DFT results

SevenNet-l3i5+D3(BJ) (machine-learned potential) run on HfGeSi4N8 [Pm] finished: Voigt–Reuss–Hill shear modulus = 49.48 GPa, Hill-averaged Young's modulus = 136.2 GPa, isotropic Poisson ratio (VRH) = 0.376, isotropic aggregate VP = 7.223 km s⁻¹, aggregate shear-wave velocity VS = 3.216 km s⁻¹, Debye temperature ΘD from the average sound velocity = 474.7 K
DFT (PBEsol) run on Li3SbTe3S [R3m] finished: Voigt–Reuss–Hill shear modulus = 3.69 GPa, Hill-averaged Young's modulus = 9.28 GPa, elastic stiffness coefficient c11 = 10.06 GPa, elastic stiffness coefficient c12 = 3.29 GPa, elastic stiffness coefficient c13 = 4.84 GPa
MACE-MPA-0+D3(BJ) (machine-learned potential) run on SnIn2CdO6 [P-3m1] finished: Voigt–Reuss–Hill shear modulus = 31.45 GPa, Hill-averaged Young's modulus = 88.07 GPa, elastic stiffness coefficient c11 = 181.4 GPa, elastic stiffness coefficient c12 = 123.5 GPa, elastic stiffness coefficient c13 = 124.9 GPa, elastic stiffness coefficient c33 = 220.0 GPa
SevenNet-l3i5 (machine-learned potential) run on Cs2HgInBr6 [P4/mmm] finished: Voigt–Reuss–Hill shear modulus = 8.54 GPa, Hill-averaged Young's modulus = 22.50 GPa, elastic stiffness coefficient c11 = 39.25 GPa, elastic stiffness coefficient c12 = 14.03 GPa, elastic stiffness coefficient c13 = 11.27 GPa, elastic stiffness coefficient c33 = 33.94 GPa
SevenNet-l3i5+D3(BJ) (machine-learned potential) run on GaInCu2O4 [P-3m1] finished: Voigt–Reuss–Hill shear modulus = 44.21 GPa, Hill-averaged Young's modulus = 120.6 GPa, elastic stiffness coefficient c11 = 187.6 GPa, elastic stiffness coefficient c12 = 92.23 GPa, elastic stiffness coefficient c13 = 112.5 GPa, elastic stiffness coefficient c33 = 418.5 GPa
MACE-MPA-0 (machine-learned potential) run on Zr3CN2 [C2/m] finished: Voigt–Reuss–Hill shear modulus = 162.5 GPa, Hill-averaged Young's modulus = 401.4 GPa, isotropic Poisson ratio (VRH) = 0.235, isotropic aggregate VP = 8.209 km s⁻¹, aggregate shear-wave velocity VS = 4.830 km s⁻¹, Debye temperature ΘD from the average sound velocity = 687.3 K
GFN1-xTB (tight binding) run on Pb4SnTe5 [C2/m] finished: Voigt–Reuss–Hill shear modulus = 52.49 GPa, Hill-averaged Young's modulus = 133.6 GPa
PET-OMat-S (machine-learned potential) run on gamma-silicon nitride finished: Voigt–Reuss–Hill shear modulus = 248.9 GPa, Hill-averaged Young's modulus = 585.8 GPa, total-energy difference E − E_P63/m = 151.7 meV per atom [measured: shear modulus = 247.5 GPa (cubic spinel (gamma), ceramic, Brillouin scattering), Young's modulus = 583.8 GPa (cubic spinel (gamma), ceramic, Brillouin scattering)]
SevenNet-l3i5 (machine-learned potential) run on Nb2HfC3 [C2/m] finished: Voigt–Reuss–Hill shear modulus = 165.9 GPa, Hill-averaged Young's modulus = 414.6 GPa
MACE-MPA-0 (machine-learned potential) run on LiLaP2O7 [I-4m2] finished: Voigt–Reuss–Hill shear modulus = 76.37 GPa, Hill-averaged Young's modulus = 191.3 GPa, elastic stiffness coefficient c11 = 290.2 GPa, elastic stiffness coefficient c12 = 136.3 GPa, elastic stiffness coefficient c13 = 80.56 GPa, elastic stiffness coefficient c33 = 123.7 GPa
MACE-MPA-0 (machine-learned potential) run on Hf2SrBaO6 [Cmmm] finished: Voigt–Reuss–Hill shear modulus = 93.99 GPa, Hill-averaged Young's modulus = 234.2 GPa, isotropic Poisson ratio (VRH) = 0.246, isotropic aggregate VP = 5.992 km s⁻¹, aggregate shear-wave velocity VS = 3.478 km s⁻¹, Debye temperature ΘD from the average sound velocity = 471.4 K
DFT (PBEsol) run on zinc-blende Si0.5Ge0.5 finished: Voigt–Reuss–Hill shear modulus = 57.17 GPa, Hill-averaged Young's modulus = 138.8 GPa, elastic stiffness coefficient c11 = 137.8 GPa, elastic stiffness coefficient c12 = 52.40 GPa, elastic stiffness coefficient c44 = 69.50 GPa
PET-MAD-S 1.6 (machine-learned potential) run on Sn3As4 [P63/m] finished: Voigt–Reuss–Hill shear modulus = 12.95 GPa, Hill-averaged Young's modulus = 34.62 GPa, elastic stiffness coefficient c11 = 50.97 GPa, elastic stiffness coefficient c12 = 29.27 GPa, elastic stiffness coefficient c13 = 24.38 GPa, elastic stiffness coefficient c33 = 61.67 GPa
DFT (PBE) run on cubic argentous oxide [Pn-3m] finished: Voigt–Reuss–Hill shear modulus = 1.50 GPa, Hill-averaged Young's modulus = 4.46 GPa, elastic stiffness coefficient c11 = 73.22 GPa, elastic stiffness coefficient c12 = 68.83 GPa, elastic stiffness coefficient c44 = 1.15 GPa
PET-OMat-S (machine-learned potential) run on AlCr2O4 [I41/amd] (remark: doubtful) finished: Voigt–Reuss–Hill shear modulus = 57.80 GPa, Hill-averaged Young's modulus = 160.4 GPa, isotropic Poisson ratio (VRH) = 0.388, isotropic aggregate VP = 8.442 km s⁻¹, aggregate shear-wave velocity VS = 3.616 km s⁻¹, Debye temperature ΘD from the average sound velocity = 556.2 K
PET-OMat-S (machine-learned potential) run on WHfO4 [I-4m2] (remark: doubtful: it relaxed to a cell whose proportions differ from the given one's by over 8%) finished: Voigt–Reuss–Hill shear modulus = 33.23 GPa, Hill-averaged Young's modulus = 93.79 GPa, elastic stiffness coefficient c11 = 346.4 GPa, elastic stiffness coefficient c12 = 129.3 GPa, elastic stiffness coefficient c13 = 124.1 GPa, elastic stiffness coefficient c33 = 199.3 GPa
DFT (PBEsol) run on ZnCd2Se3 [P3m1] finished: Voigt–Reuss–Hill shear modulus = 18.12 GPa, Hill-averaged Young's modulus = 49.01 GPa, elastic stiffness coefficient c11 = 81.95 GPa, elastic stiffness coefficient c12 = 41.24 GPa, elastic stiffness coefficient c13 = 38.97 GPa
DFT (PBE) run on Ag2Se (silver(I) selenide) [Cmcm], relaxed from Cmcm (remark: doubtful: it relaxed to a cell whose proportions differ from the given one's by over 8%) finished: Voigt–Reuss–Hill shear modulus = 7.41 GPa, Hill-averaged Young's modulus = 20.07 GPa, isotropic Poisson ratio (VRH) = 0.355, isotropic aggregate VP = 2.240 km s⁻¹, aggregate shear-wave velocity VS = 1.062 km s⁻¹, Debye temperature ΘD from the average sound velocity = 121.9 K [measured: Ag2Se (P212121): Debye temperature = 141 K (298 K)]
MACE-MPA-0 (machine-learned potential) run on Zn5Ag2Mn3 [P4/mmm] finished: Voigt–Reuss–Hill shear modulus = 40.13 GPa, Hill-averaged Young's modulus = 105.0 GPa, elastic stiffness coefficient c11 = 153.4 GPa, elastic stiffness coefficient c12 = 42.43 GPa, elastic stiffness coefficient c13 = 80.39 GPa, elastic stiffness coefficient c33 = 107.0 GPa
PET-OMat-S (machine-learned potential) run on Ag2Cl [P-3m1] finished: Voigt–Reuss–Hill shear modulus = 9.56 GPa, Hill-averaged Young's modulus = 27.03 GPa, elastic stiffness coefficient c11 = 56.96 GPa, elastic stiffness coefficient c12 = 37.44 GPa, elastic stiffness coefficient c13 = 51.48 GPa, elastic stiffness coefficient c33 = 120.8 GPa
PET-OMAD-S (machine-learned potential) run on MoZrN2 [P-6m2] finished: Voigt–Reuss–Hill shear modulus = 118.4 GPa, Hill-averaged Young's modulus = 310.8 GPa, elastic stiffness coefficient c11 = 419.4 GPa, elastic stiffness coefficient c12 = 195.4 GPa, elastic stiffness coefficient c13 = 208.3 GPa, elastic stiffness coefficient c33 = 428.7 GPa
PET-OMAD-S (machine-learned potential) run on Al5B2P7 [R3m] finished: Voigt–Reuss–Hill shear modulus = 48.87 GPa, Hill-averaged Young's modulus = 125.1 GPa, elastic stiffness coefficient c11 = 154.6 GPa, elastic stiffness coefficient c12 = 58.68 GPa, elastic stiffness coefficient c13 = 55.33 GPa, elastic stiffness coefficient c33 = 210.1 GPa
DFT (PBE) run on ordered Ge0.9Sn0.1 [R3m] finished: Voigt–Reuss–Hill shear modulus = 37.91 GPa, Hill-averaged Young's modulus = 92.51 GPa, elastic stiffness coefficient c11 = 109.2 GPa, elastic stiffness coefficient c12 = 31.99 GPa, elastic stiffness coefficient c13 = 23.82 GPa, elastic stiffness coefficient c33 = 118.0 GPa
PET-OMAD-S (machine-learned potential) run on Pt3Ge [Pm-3m], on the lattice of Pt3Sn finished: Voigt–Reuss–Hill shear modulus = 35.35 GPa, Hill-averaged Young's modulus = 98.36 GPa, elastic stiffness coefficient c11 = 197.8 GPa, elastic stiffness coefficient c12 = 127.5 GPa, elastic stiffness coefficient c44 = 35.46 GPa, isotropic Poisson ratio (VRH) = 0.391